Crystal & Symmetry & System & expt. & Functional & Remark & Result \\
\hline
ZrTeSe$_{4}$ & C2/m & under biaxial strain of +3% in the (100) plane & - & v2-sregTM & - & m$_{e}$* 0.15 m0 \\
IrFeSc$_{4}$ & P4/mmm & - & - & DFT (r2SCAN) & - & power reflection coefficient at 589 nm 48.67 %; 589 nm refractive index 2.793; extinction coefficient κ (λ = 589 nm) 2.716; 193 nm refractive index 1.050; extinction coefficient κ (λ = 193 nm) 2.291 \\
LiSbO3 & R-3c & - & LiSbO3 (Pnna): volume 10.78 Å³/atom (diffraction) & DFT (PBEsol) & - & average volume per atom 10 Å³ per atom \\
FePdOTe & Pmmn & 90-degree spiral spin configuration & - & optB86b-vdW & - & magnetic moment per atom 0.0 Bohr magnetons per atom \\
C$_{2}$As$_{2}$O$_{6}$S$_{2}$ & C2/c & P = 6 GPa & - & r²SCAN+D3(BJ) & - & lowest ω$_{opt}$(Γ) (< 0 if imaginary) 34.46 cm-1 \\
TiSe$_{2}$ (titanium diselenide) & R$\bar{3}$m & - & - & PET-MAD-S 1.6 (machine-learned potential) & doubtful: it includes the strain energy of another functional's geometry & ΔH$_{f}$ -1.3 eV/atom \\
TiSc$_{2}$Mg$_{2}$ & I4/mmm & - & - & DFT (LDA) & - & electronic density of states near the Fermi level (within about 0.2 eV) 0.893 states/eV per atom \\
In$_{3}$Hf$_{5}$ & Cmmm & - & - & DFT (r2SCAN) & - & electronic density of states near the Fermi level (within about 0.2 eV) 0.667 states/eV per atom; G$_{VRH}$ 54.19 GPa; VRH-averaged elastic modulus E 138.7 GPa; polycrystalline Poisson's ratio ν (Hill average) 0.280; longitudinal acoustic velocity (polycrystalline average) 3.863 km s⁻¹; transverse sound velocity v$_{t}$ of the polycrystalline aggregate 2.136 km s⁻¹ \\
BiCaBaBr & R$\bar{3}$m & uniaxially strained by -4.5% along [1$\bar{1}$00] & - & DFT (PBEsol) & doubtful & m$_{e}$* 0.66 m0 \\
Ba$_{5}$As$_{2}$OSe & P4/mmm & - & - & RS-DDH & - & calculated minimum vertical band gap 1.204 eV \\
ZnPt$_{2}$Fe & P4/mmm & under biaxial strain of +1.2% in the (001) plane & - & DFT (PBEsol) & - & average in-plane stress (tensile positive) 3.027 GPa \\
Pd$_{2}$Fe$_{7}$ & P$\bar{3}$m1 & - & - & DFT (PBEsol) & - & D$_{calc}$ 9.114 g/cm^3; average nearest-neighbor distance ⟨d$_{NN}$⟩ 2.466 Å; unit-cell edge length a 4.106 Å; cell parameter along the c axis 7.535 Å; average nearest-neighbor distance at the 8-coordinate Pd site 2.528 Å \\
AsTlF$_{6}$ & R$\bar{3}$ & - & - & optB88-vdW & - & calculated band gap E$_{g}$ 1.1 eV \\
NbAs (niobium arsenide) & Cmcm & - & NbAs (I41md): band gap 0 eV (a metal, no gap) & PBEsol+DMFT & - & calculated band gap E$_{g}$ 0.0 eV \\
Mn2Fe3Pt2Pd & Pmm2 & - & - & hybrid DFT (HSE06) & not the ground state & electronic density of states near the Fermi level (within about 0.2 eV) 0.299 states/eV per atom; spin polarisation near the Fermi level -26.17 %; highest spin moment of any atom 4.307 μ_B \\
ZrCo2 & Fd-3m & - & - & DFT (PBEsol) & - & electronic density of states near the Fermi level (within about 0.2 eV) 1.233 states/eV per atom \\